LDA gives Li2CdSiS3Te (Cm) a calculated band gap of 1.56 eV.

HSE06 gives the (100) surface of Zr4CoPt (I422) (6.5 Å film) a calculated band gap of 0.00 eV.

HISS gives the (110) surface of rutile MoO2 (3.5 Å thin film) (remark: doubtful) a calculated band gap of 0.21 eV.

HSE06 gives the (010) surface of orthorhombic TiCoAs (Pnma) (5.5 Å thin film) a calculated band gap of 0.00 eV.

HSE06 gives the (010) surface of orthorhombic Y6Au5Sn (Cmmm) (15.2 Å thin film) a calculated band gap of 0.00 eV.

HSE06+D3(BJ) predicts that monoclinic WReS3Se (Cm) has a calculated band gap of 0.00 eV.

PBEsol predicts that orthorhombic BaGa2Al4 (Cmmm) has a calculated band gap of 0.00 eV.

PBEsol predicts that the (001) surface of orthorhombic Pd8Ga2Ge (Immm) (11.4 Å thin film) has a calculated band gap of 0.00 eV.

HSE06 gives CaLa2Ag2Al7 (R3m) a calculated band gap of 0.00 eV.

HSE06 predicts that the (100) surface of tetragonal Pd5Au2Sb (I4/mmm) (4.1 Å thin film) has a calculated band gap of 0.00 eV.

PBEsol gives rhombohedral RbK4CuSb2 (R-3m) a calculated band gap of 0.84 eV.

r2SCANh gives orthorhombic ScVO4 (Cmcm) a calculated band gap of 4.37 eV. When ScVO4 (I41/amd) is measured, the optical gap is 3.49 eV (77 K, lowest band of the luminescence excitation spectrum).